Computed values

We ran r2SCAN on Ba₉Zr₈TeO₂₇ [Cm] and found that its D_calc is 6.20 g cm⁻³, its formation energy ΔE_cp relative to the most competing phases is 27 meV per atom and its E_coh is 6.58 eV per atom. We ran r2SCAN on the (001) surface of CsTi6C4O4 [P21/m] and found that its surface formation energy is 0.3 J m⁻². We ran HSE06 on AlTaO₄ [C2/m] and found that its theoretical min. direct gap is 6.08 eV. We ran r2SCAN on KTi₂O₂N [P-3m1] and found that its D_calc is 4.43 g cm⁻³, its formation energy ΔE_cp relative to the most competing phases is 41 meV per atom, its E_coh is 5.85 eV per atom and its N(E_F) is 0.28 per eV per atom. When the (110) surface of Heusler Pd2TiSn [Fm-3m] is calculated with r2SCAN, the work function φ is 4.4 eV. When Mn₅AlB₆ [P2₁/m] is calculated with r2SCAN, the E_form is -0.4 eV per atom. We ran r2SCAN on HfCoGa₅ [P4/mmm] and found that its volume per atom is 16 A^3/atom. We ran r2SCAN on the (0 2 1) surface of Sc₄AlN₃ [Cmcm] and found that its surface formation energy is 1.6 J m⁻². When U4Zr5C9 [I4/mmm] is calculated with r2SCAN, the G is 112 GPa and the elastic modulus is 285 GPa. We ran DD-RSH-CAM with spin-orbit coupling on orthorhombic InS and found that its theoretical bandgap difference (lowest direct − fundamental, DD-RSH-CAM) is 0.57 eV. When Bi(IO3)3 [P21/c] is calculated with r2SCAN, the E_form is -0.5 eV per atom. We ran r2SCAN+rVV10 on Cs₂Nb₃F₉ [C2/m] and found that its G is 5 GPa and its elastic modulus is 14 GPa. When HfSe₅ [Cmcm] (scheme: MBD-FI, parts: layers) is calculated with HSE06 without dispersion (on r2SCAN+D4's structures), the exfoliation energy E_exf at the HSE06 level with no vdW term is -0.5 meV/Å^2. We ran r2SCAN on RhTi₄Se₈ [P-3m1] and found that its G is 43 GPa and its elastic modulus is 106 GPa. We ran r2SCANh on La₇BiAuTa₇O₃₂ [P1] and found that its theoretical VBM–CBM gap is 2.0 eV. We ran r2SCAN on Cd₂PI [I-42d] and found that its volume per atom is 32 A^3/atom. We ran HSE06 on BaZn3O4 [P21/m] and found that its theoretical VBM–CBM gap is 3.3 eV. When K₂PbZnO₄ [P2/c] is calculated with r2SCAN, the G is 38 GPa and the elastic modulus is 100 GPa. We ran r2SCAN on Rh [Amm2] and found that its volume per atom is 14 A^3/atom. Experimentally, Rh (Fm-3m) has a volume of 13.75 Å³/atom (diffraction). When the (120) surface of Nd4SnBiON [Pmn21] is calculated with r2SCAN (remark: on (120), N next to Nd, H to N), the E_FS(NH₃ dissociation, adjacent fragments, r²SCAN) is -1.18 eV. We ran r2SCAN on the (01-12) surface of CsSc2SbTe2 [P-3m1] and found that its surface formation energy is 0.3 J m⁻². When MgCdZn₂S₄ [I-4] is calculated with r2SCAN, the D_calc is 3.79 g cm⁻³, the formation energy ΔE_cp relative to the most competing phases is 17 meV per atom and the E_coh is 3.29 eV per atom. When Li₂VS₂ [P-3m1] is calculated with r2SCAN, the largest atomic magnetic moment is 2.44 Bohr magnetons, the magnetisation μ_0M is 0.00 T and the magnetic energy difference ΔE = E_other − E_FM (lowest-energy other order) is -34 meV per magnetic atom. When TiCr₂ [P4/nmm] is calculated with r2SCAN, the net spin moment is 0.0 μB/atom. When Ca₃C₁₆Br₂ [R-3m] is calculated with r2SCAN+rVV10, the D_calc is 2.84 g cm⁻³, the formation energy ΔE_cp relative to the most competing phases is 35 meV per atom, the E_coh is 6.70 eV per atom and the N(E_F) is 0.14 per eV per atom. We ran derived from HSE06, and from the study of self-trapping (r2SCAN, with the carrier's self-interaction removed), with any spin-orbit correction on Cs₈(NO₂)(N₃)₇ [P4₂cm] and found that its theoretical bandgap with any SOC correction, minus the depth of the hole polaron level is 1.36 eV. When PtHg2Bi [Cmce] is calculated with r2SCAN, the D_calc is 13.08 g cm⁻³, the formation energy ΔE_cp relative to the most competing phases is 216 meV per atom, the E_coh is 2.20 eV per atom and the N(E_F) is 0.32 per eV per atom. When Ba₅Bi₃ [P6₃/mcm] is calculated with r2SCAN+rVV10 (remark: the magnetic order is undecided), the largest atomic magnetic moment is 0.06 Bohr magnetons and the magnetisation μ_0M is 0.03 T. We ran derived from HSE06, and from the study of self-trapping (r2SCAN+rVV10, with the carrier's self-interaction removed), with any spin-orbit correction on K₃H(CO₃) [R-3c] and found that its theoretical bandgap with any SOC correction, minus the depth of the hole polaron level is 4.57 eV. When the (0 0 1) surface of Hg₃Ga₂Sn₆I₁₄Br₂Cl₈ [P-1] is calculated with r2SCAN, the semilocal IP is 7.45 eV and the semilocal EA is 4.94 eV. When triclinic CuWO₄ [P-1] is calculated with r2SCAN+U, the net spin moment is 0.0 μB/atom. When Ni4MnRe2As4TeO26 [P-1] is calculated with r2SCAN+U+rVV10, the D_calc is 5.96 g cm⁻³ and the formation energy ΔE_cp relative to the most competing phases is 21 meV per atom.